DFT results

Formula	Symmetry	Theory	Average volume per atom [Å³ per atom]	measured
Dy<sub>2</sub>GeI<sub>2</sub>	R-3m	optB86b-vdW	31.9	-
zinc germanate	I-42d	PBEsol	12.0	Zn2GeO4 (R-3): volume 13.41 Å³/atom (diffraction)